Computed values

[r2SCAN] CdI2-type PtSe2, two-dimensional (2D) nanosheet, 3 monolayers (remark: doubtful): work function = 4.83 eV
[r2SCAN] NbP (I41md), (110)-oriented surface, t_film = 8.2 Å: ionization energy = 4.00 eV
[PBEsol] η-Sn4Au (Ccce), (001)-oriented surface, t_film = 6.5 Å: surface energy = 0.58 J/m²
[r2SCAN] PdZnMg2 (Fm-3m), (110)-oriented surface, t_film = 11.4 Å: work function = 4.06 eV
[PET-OMat-S (machine-learned potential)] CuAl3 (Pm-3m): bulk modulus = 106 GPa
[HSE06@PBE] MoW2S4Se2, two-dimensional (2D) nanosheet (remark: doubtful): electron affinity = 3.55 eV
[r2SCAN+D3(BJ)] Al3PAs2 (P3m1) (remark: doubtful: it includes the strain energy of another functional's geometry): formation energy = -0.64 eV per atom
[LDA] InF3 (R-3c), neutral O interstitial, 32-atom cell: computed widest gap near the Fermi level = 2.123 eV, computed gap between filled and empty levels = 2.123 eV; vs experimental value: undoped InF3 (R-3c): band gap = 8.2 eV
[r2SCAN] TiNbVTaO8 (Pm): density of states within about 0.4 eV of the Fermi level = 0.262 states/eV per atom, spin polarisation near the Fermi level = 71.52 %, largest spin moment on one atom = 2.101 μB
[MACE-MPA-0+D3(BJ) (machine-learned potential)] ordered GaTe0.5Se0.25S0.25 (P3m1): shear modulus (Hill average) = 18.18 GPa, Young's modulus (Hill average) = 46.08 GPa, elastic constant C11 = 73.68 GPa, elastic constant C12 = 23.59 GPa, elastic constant C13 = 16.49 GPa, elastic constant C33 = 46.33 GPa
[vdW-DF-cx] NiMgH2 (P4/mmm), neutral Mg vacancy defect (Vac_Mg), (001) biaxial strain ε = +1% (indexed on the ordered crystal's axes), 32 atoms per cell, elemental reference states (remark: doubtful: it includes the strain energy of another functional's geometry): formation energy = 1.37 eV
[PBE] NdMn6SiGe5 (P-6m2): density = 7.608 g/cm³, mean distance to the nearest neighbour = 2.535 Å, lattice constant a = 5.176 Å, lattice constant c = 8.139 Å, mean distance from Ge to its 6 nearest neighbours = 2.587 Å, mean distance from Si to its 6 nearest neighbours = 2.508 Å
[PET-OMat-S+D3(BJ) (machine-learned potential)] AsI3 (R-3): volume = 36.4 Å³ per atom; vs experimental value: volume = 40.19 Å³/atom (diffraction)
[PBEsol] PtIrO4 (Cmmm), Cl replacing O (Cl_O) (next to 1 Ir and 2 Pt), 1 in every 16 substituted: lattice constant a = 6.336 Å, lattice constant b = 6.598 Å, lattice constant c = 3.226 Å, mean distance from the doped site to its 3 nearest neighbours = 2.161 Å, change in volume per atom = 4.387 %
[AM05] Al2O3, (0001)-oriented film, ~9 Å thick, outermost Al replaced by Sc (remark: doubtful): computed band gap = 2.74 eV
[PBE] fergusonite NbLaO4 (C2/c), (010)-oriented surface, t_film = 5.7 Å: electron affinity = 2.47 eV
[PET-OMat-S+D3(BJ) (machine-learned potential)] roquesite (InCuS2), Pb replacing Cu (Pb_Cu), 1 in every 8 substituted: substitution energy = 1.24 eV
[PBEsol] Cu3Au (R-3m), (11-20)-oriented surface, t_film = 5.4 Å (remark: doubtful: the k-mesh, or the interpolation on it, may be too coarse): density of states within about 0.2 eV of the Fermi level = 0.332 states/eV per atom
[r2SCAN] ferroelectric orthorhombic HfO2, (100)-oriented surface, t_film = 13.2 Å: ionization energy = 7.39 eV
[MACE-MPA-0 (machine-learned potential)] NbTaScYO8 (P2): volume = 12.6 Å³ per atom
[HSE06@PBE] SrHBr (P4/nmm), (100)-oriented surface, t_film = 6.3 Å: ionization energy = 6.02 eV
[PBEsol] Ni2KSe2 (I4/mmm), (101)-oriented surface, t_film = 3.7 Å: surface energy = 0.40 J/m²
[PBE+D3(BJ)] MoW3S8 (R3m), sheet, 2 layers: computed band gap = 1.27 eV; vs experimental value: Mo0.25W0.75S2 (R3m): band gap = 2.27 eV (nanostructure, 1 layer, 295 K, scanning tunnelling spectroscopy)
[HSE06] 4H-Ge (P63/mmc), (0001)-oriented surface, 6.6 Å film with H-terminated surfaces: computed smallest direct gap = 1.459 eV
[PBE+D3(BJ)] WSTe (P-3m1), two-dimensional (2D) nanosheet, 5 monolayers (remark: doubtful: the gap is so narrow that the bands may be inverted): electron effective mass = 0.66 electron masses
[PBE] ordered Hf0.5Zr0.5N (P-6m2), neutral Hf vacancy defect (Vac_Hf), 36 atoms per supercell: mean outward shift of the defect site's first shell of neighbours = 0.115 Å, largest shift of a host atom = 0.119 Å
[WC] MgGe3O4 (P21/m): formation energy = -1.49 eV per atom
[PBE] wurtzite ZnS (P63mc), (11-20) surface, 7.7 Å film: mean distance to the nearest neighbour = 2.294 Å, distance between the film's outermost nuclei = 6.025 Å, shortest distance between two atoms = 2.266 Å
[SevenNet-0 (machine-learned potential)] TaLiO3 (P4mm): volume = 12.7 Å³ per atom; vs experimental value: TaLiO3 (R3c): volume = 10.57 Å³/atom (293 K, diffraction)
[revPBE] wurtzite AlN (P63mc), (11-20) surface, 4.7 Å film: computed band gap = 2.16 eV; vs experimental value: bulk AlN (2H, P63mc): band gap = 6.2 eV (300 K)
[PBEsol] CuAl (P4/mmm): density = 5.734 g/cm³, mean distance to the nearest neighbour = 2.583 Å, mean distance from Cu to its 12 nearest neighbours = 2.669 Å, mean distance from Al to its 12 nearest neighbours = 2.669 Å; vs experimental value: CuAl (η, C2/m): density = 5.31 g/cm³
[LDA] ordered Sn1.75Ge0.25SiC (Cm) (remark: doubtful: it includes the strain energy of another functional's geometry): formation energy = 0.21 eV per atom